First-principles data

- Y₂AsS (space group R3̄m, no. 166): r²SCAN+rVV10 V/N 23 Å3/atom
- LiNiVO₄ (space group Imma, no. 74): r²SCAN+U V/N 10 Å3/atom
- La₅Ni₂Al₃ (space group Cmcm, no. 63): r2SCAN V/N 26 Å3/atom
- Al31BC16Se8S8 (space group P1): r²SCANh V/N 16 Å3/atom
- NiPdGe (space group P4/nmm, no. 129): r2SCAN V/N 13 Å3/atom
- Li₁₀SiP₂S₁₂ (space group P1, no. 1): HSE06 V/N 20 Å3/atom
- Y₂BiO₂ (space group I4/mmm, no. 139): r²SCAN+rVV10 V/N 20 Å3/atom
- Co2TiGa (space group Fm-3m): r2SCAN V/N 12 Å3/atom; vs measured: volume = 12.50 Å³/atom (diffraction)
- ThRuSiN (space group P4/nmm, no. 129): r2SCAN V/N 18 Å3/atom
- Y₂AlH₂ (space group I4/mmm, no. 139): r2SCAN V/N 17 Å3/atom
- Sr₂₃CdNi₂₄O₇₂ (space group Cm, no. 8): r²SCAN+U V/N 12 Å3/atom
- Sr₂CuZn₂ (space group C2/m, no. 12): r²SCAN+rVV10 V/N 26 Å3/atom